Calculated properties

PBEsol on r2SCAN geometries gives lithium diffusion via vacancies in CoSi₂ (Fm3̄m) (on Si's site, paired with a vacancy of Si, rich limits set by the pure elements or spontaneous vacancies, ignoring other compounds) (remark: the same calculation in r2SCAN missed its lab check; an upper bound; a lower path may be missing; diffusion in real samples may be far faster) an activation energy of diffusion with equilibrium vacancies (Co-rich) of 3.16 eV and an activation energy of diffusion with equilibrium vacancies (Si-rich) of 4.03 eV.
rev-vdW-DF2 gives an adlayer of OH on Al-terminated γ-TiAl(110) (1.37 nm² cell) (remark: the surface itself rearranges) a work function (15.3 per nm²) of 2.65 eV, a mean Bader charge per adsorbate (15.3 per nm²) of -0.89 e, a work function (17.5 per nm²) of 2.31 eV, a mean Bader charge per adsorbate (17.5 per nm²) of -0.88 e, a work function (18.3 per nm²) of 2.33 eV and a mean Bader charge per adsorbate (18.3 per nm²) of -0.90 e.
HSE06 gives one Cl atom replacing one O atom in amorphous In-Ga oxide (In:Ga atomic ratio 3:1) (at an O site originally bonded to Ga at 1.97 Å, In at 2.12 Å, In at 2.19 Å, In at 2.32 Å, Fermi level at the conduction band minimum, against ½Cl2 and ½O2) (remark: a learned potential made the glass; not checked against measurements; one site in one model; includes a lasting rearrangement of the glass) a formation energy (charge -1) of 3.47 eV.
r2SCAN+rVV10 on rescaled rev-vdW-DF2 geometries gives the Ru_Mo defect 1.5 Å beneath the Si-terminated (110) surface of Mo₃Si (remark: the same calculation in rev-vdW-DF2 missed its lab check on pure metals) a substitution energy (Ru taken from solid Ru, Mo returned to solid Mo) of 0.33 eV and a segregation energy (from the like site 4.1 Å deep, negative if this site is favored) of -0.15 eV.
r2SCAN+rVV10//rev-vdW-DF2 predicts that Mo(NH₂)(HI)I on Mo/N-terminated β-Mo₂N(001) (remark: the same calculation in rev-vdW-DF2 missed its lab check; some starts fell apart, so it may be short-lived) has a formation energy (against Mo(s), HI(g), NH3(g) and H2(g)) of -3.32 eV.
PBEsol + Boltzmann transport predicts that Ni₂B (I4/mcm) (remark: the same calculation in r2SCAN missed its lab check) has a phonon-limited resistivity at 673 K (along a) of 24.8 μΩ cm, a phonon-limited resistivity at 673 K (along c) of 15.7 μΩ cm and a phonon-limited resistivity at 673 K (averaged over directions) of 20.8 μΩ cm.
PBEsol on r2SCAN+rVV10 geometries gives Si-for-Ga substitution at the (213̄0) 180° domain wall of wurtzite-structure GaN (an IDB* with a kink every 2½ cells, whose step moves those kinks, charge +1, one defect per 87 Å² of wall) (remark: not checked against measurements) a barrier for the same area of wall without the defect of 1.095 eV.
LAK on r2SCAN geometries gives an In atom (bonded to 5 O and 1 H; to 5 O without the defect; 2.44 Å from the defect) at interstitial H (charge -1; as H on metal; nearest metals Ga at 1.7 Å, In at 2.1 Å, In at 2.4 Å, Zn at 2.8 Å and In at 3.0 Å) in a-InGaZnO (In:Ga:Zn = 1:2:1) (remark: such values missed their lab check, which had only other elements; a learned potential made the glass; usually not the lowest form at this charge; includes a lasting rearrangement of the glass) a quadrupole coupling C_Q of ¹¹⁵In of 230 MHz.
PBE0-D3(BJ)//ωB97X-D3(BJ) predicts that the gas-phase dissociative ionization e⁻ + IrCp(C2Me2)(CO) → IrCp(CO)⁺ + MeC≡CMe + 2 e⁻ (C2Me2: 2-butyne) (remark: not checked against measurements) has a thermochemical threshold energy at 0 K of 9.56 eV.
RPBE predicts that L12 Ga₃Sc has a lattice constant a of 4.168 Å. Experimentally, it has a = 4.092 Å (cubic AuCu3-type, powder X-ray diffraction).
HSE06 ΔSCF on r2SCAN+rVV10 geometries predicts that a C atom (in CO2; bonded to 2 O, and to O of the surface) of reacted CO2 (inserted into a surface Si-O bond) on dried amorphous SiO2, with strained, exposed Si and 1.4 free OH per nm² (coverage 0.69 per nm²) (remark: not checked against measurements; one small patch, and a learned potential made the glass; the surface is metastable, as it has a lower form; other products may be lower; less sure, as electrons probably drifted into a level that the hole pulls down) has a core-level C 1s binding-energy shift (relative to C bonded to 2 O in gaseous CO2) of -1.24 eV.
B2GP-PLYP-D3(BJ)//ωB97X-D3(BJ) gives the gas-phase dissociative electron attachment e⁻ + GeEtCl2 → GeEtCl⁻ + Cl (remark: not checked against measurements) a thermochemical threshold energy at 0 K of 1.64 eV.
r2SCAN gives an O atom (bonded to 3 In; to 4 In without the defect; 3.77 Å from the defect) at an O vacancy holding one H (charge -1; as H on metal; the missing O was bonded to 3 In and 1 Ga; nearest metals In at 1.8 Å, In at 2.4 Å, Ga at 2.6 Å, In at 3.5 Å and In at 3.6 Å) in a-InGaZnO (In:Ga:Zn = 2:1:1) (remark: not checked against measurements; a learned potential made the glass; it may ionize in a larger cell; metals trap two of the electrons, and in HSE06 such forms are almost never as stable as charge +1; includes a lasting rearrangement of the glass; without the cell's charged background, about 0.2 eV higher per unit of positive charge; with the core hole its sign may differ) an initial-state O 1s binding-energy shift (relative to its element's mean in the defect-free film) of -0.35 eV and an initial-state O 1s binding-energy shift (relative to the same atom without the defect) of -0.30 eV.
RPBE//rev-vdW-DF2 predicts that the CO₂/Mo(110) adsorption system (remark: the same calculation in rev-vdW-DF2 missed its lab check) has an adsorption energy (negative if bound) of -0.58 eV and a formation energy (against H2O(g), CH4(g) and H2(g)) of 1.44 eV.
HSE06 on r2SCAN+rVV10 geometries predicts that perovskite SrTiO₃ with 4 Ti replaced by Hf in a supercell of 8 formula units (one quasi-random cell, stress-free, space group Cc) (remark: not checked against measurements) has a calculated band gap of 4.13 eV.
PBEsol with spin–orbit coupling + Landauer transport predicts that the Σ37 (750)[001] symmetric tilt grain boundary in bcc W (remark: the same calculation in r2SCAN missed its lab check) has a specific resistance of 1.35 fΩ m², a mean electron reflection probability of 51.1 % and a Landauer conductance per area of 0.3776 ×10¹⁵ S/m².
r2SCAN ΔSCF gives an O atom (of a hydroxyl; neighbours In at 2.09 Å (which has 5 O), In at 2.28 Å (6 O); H at 0.977 Å; 0.98 Å from the defect) at interstitial H (charge +1; as a hydroxyl; nearest metals In at 2.4 Å, In at 2.6 Å, Ga at 2.7 Å, In at 3.1 Å and In at 3.3 Å) in amorphous In-Ga-Zn oxide (In:Ga:Zn = 2:2:1) (remark: a learned potential made the glass; includes a lasting rearrangement of the glass; without the cell's charged background, about 0.2 eV higher per unit of positive charge) a core-level O 1s binding-energy shift (relative to its element's mean in the defect-free film) of 0.99 eV.
r2SCAN+rVV10 on rescaled r2SCAN geometries predicts that a neutral single vacancy in Ag (Fm3̄m) (remark: not checked against measurements) has a formation energy of 0.94 eV. In the lab, Ag (Fm-3m) shows a vacancy formation energy of 1.1 eV (average of experimental values).
r2SCAN predicts that an O atom (bonded to 1 In, 1 Ga and 1 Zn; 3.42 Å from the defect) at interstitial H (charge +1; as a hydroxyl; nearest metals Zn at 2.2 Å, Ga at 2.5 Å, Ga at 2.8 Å, Zn at 2.8 Å and In at 3.0 Å) in a-InGaZnO (In:Ga:Zn = 3:1:2) (remark: such values missed their lab check; a learned potential made the glass) has a quadrupole coupling C_Q of ¹⁷O of 5.82 MHz and a field-gradient asymmetry η of 0.77.
ωB97M-V//ωB97X-D3(BJ) predicts that the gas-phase dissociative electron attachment e⁻ + GeMe2(tBu) → GeMe(tBu)⁻ + CH3 (remark: not checked against measurements) has a thermochemical threshold energy at 0 K of 1.43 eV.
r2SCAN+rVV10 predicts that a ferroelectric o-phase (Pca21) Hf₀.₅Zr₀.₅O₂ (001) layer between two grounded Ta-terminated TaN (111) contacts (8 cation planes thick, ordered alloy, rock-salt TaN strained to fit the film, abrupt single-domain model, polarization counted from cubic fluorite, polarized from bottom to top, with one O moved from the film's outermost layer into the electrode at the bottom interface, one per 79 Å², neutral cell) (remark: not checked against measurements; an electrode reconstructed; the defect is spread over several sites; an unfinished lab check has two electrodes in the wrong order) has an energy to move that O into the electrode of 0.59 eV.
r2SCAN+rVV10 predicts that a surface Al atom (bonded to 6 Ni and 4 Al, and to Zn of the adsorbate; level with the adsorbate-free surface's top heavy atom) beside reacted ZnMe2 (split into CH3Zn (on Al and Ni) and CH3 (on Al and Ni)) on clean NiAl(110) surface (coverage 1.08 per nm²) (remark: other products may be lower) has a shortest bond length Al-Ni of 2.45 Å, a longest bond length Al-Ni of 2.53 Å, a shortest bond length Al-Al of 2.84 Å, a longest bond length Al-Al of 2.93 Å and a bond length Al-Zn (to the adsorbate) of 2.74 Å.
r2SCAN gives the C11b MoSi2(110) / about 5 Å of melt-quenched TaN / C11b MoSi2(110) junction (mean of 3 small samples, listed from the bottom up, close-packed rows parallel) (remark: this method missed its lab check; a learned potential made the glass; it has moments that may be an artifact) a rigid work of separation (at the weakest rigid cut) of 3.47 J/m² and a relaxed work of separation (at the weakest rigid cut) of 2.20 J/m².
scalar-relativistic r2SCAN gives the isolated neutral O–Bi diatomic system (lowest electronic state found, the interaction energy over the bare nuclei's repulsion) (remark: not checked against measurements; lacks spin-orbit coupling, which matters here) a screening function (0.9 Å apart) of 0.0126, a screening function (1 Å apart) of 0.00874, a screening function (1.1 Å apart) of 0.00594, a screening function (1.2 Å apart) of 0.00377, a screening function (1.3 Å apart) of 0.00220 and a screening function (1.4 Å apart) of 0.00110.
harmonic transition-state theory on RPBE//rev-vdW-DF2 gives bond scission in Ti(CH₃)Cl₃* giving TiCl₃* and CH₃* on C49-TiSi₂(021) terminated by Si atoms (lattice constants a < c < b) (remark: DFT didn't follow the whole path) a log10 of the reaction probability per collision from the gas (300 °C) of -15.6.
PBEsol gives interstitial helium in 4H-SiC (P6₃mc) (in the lowest form on its migration path) (remark: a rival form or path lies close; not checked against measurements) a lowest principal value of the elastic dipole (positive if it expands the crystal) (charge 0) of 3.3 eV, a middle principal value of the elastic dipole (positive if it expands the crystal) (charge 0) of 5.3 eV and a highest principal value of the elastic dipole (positive if it expands the crystal) (charge 0) of 5.3 eV.
r2SCAN-D4/SMD//B3LYP-D4 predicts that HF-assisted hydrolysis of the Si–Ge bond in the SiGe cluster model Si(GeH₃)(OH)₂-GeH₃ in aqueous solution (3 further explicit waters, etchant at 1 mol/L, direct path with no adduct) (remark: this method missed its lab check) has a Gibbs energy of the reactant complex relative to the separated reactants (25 °C) of 14.0 kJ/mol, a Gibbs energy of the first transition state relative to the separated reactants (Si-O forms, Si-Ge breaks and H transfer, 25 °C) of 73.0 kJ/mol, a Gibbs energy of the intermediate relative to the separated reactants (with the bond broken and a new group on the center, 25 °C) of 59.2 kJ/mol and a Gibbs energy of the product complex relative to the separated reactants (25 °C) of -71.0 kJ/mol.
PBEsol gives wz-AlN:Be,Zr with 4.17% Be and 4.17% Zr as percentages of all cation sites (stress-free, one quasi-random Al44Be2Zr2N48 cell, single domain) (remark: not checked against measurements) a piezoelectric constant e33 of 1.75 C/m², a piezoelectric constant e31 of -0.64 C/m², a piezoelectric constant e15 of -0.33 C/m² and a piezoelectric constant e31,f of a clamped film of -1.25 C/m².
r2SCAN+rVV10//rev-vdW-DF2 predicts that the reaction CHOH* → HCO* + H* on Si-terminated NiSi2(111) (remark: not checked against measurements) has a reaction energy (each species adsorbed separately) of -0.59 eV.
transition-state theory on PBE0-D3(BJ) gives the gas-phase reaction RhHI2 → RhI + HI (remark: not checked against measurements; the saddle lies below the separated products; a ground state's spin is unsure; spin-orbit coupling is treated only roughly; the products need a change of spin) a log10 of the high-pressure rate constant in s⁻¹ (200 °C) of -0.2, a log10 of the high-pressure rate constant in s⁻¹ (300 °C) of 2.7 and a log10 of the high-pressure rate constant in s⁻¹ (400 °C) of 4.7.
r2SCAN predicts that the 12 O atoms (those within 4 Å of the defect) at an O vacancy holding one H (charge +1; as H on metal; the missing O was bonded to 2 In, 1 Ga and 1 Zn; nearest metals Ga at 1.8 Å, Zn at 2.2 Å, In at 2.6 Å, In at 2.8 Å and Ga at 3.3 Å) in amorphous InGaZnO₄ generated with a cooling rate of 270 K/ps (remark: not checked against measurements; a learned potential made the glass; without the cell's charged background, about 0.2 eV higher per unit of positive charge) has a mean initial-state O 1s binding-energy shift (relative to the same atoms without the defect) of 0.10 eV.
ωB97X-D3(BJ) predicts that the gas-phase reaction Hf(CH3)2Cp2 + Si(NH2)4 → Hf(NHSi(NH2)3)(CH3)2Cp + CpH (second reactant: a molecular model of an amino group; surface modeled: silicon nitride) (remark: the new group bends back onto the metal, which a surface may not allow) has a reaction entropy at 298 K and 1 bar of 14.3 J/(mol K) and a zero-point contribution to the reaction enthalpy of -3.5 kJ/mol.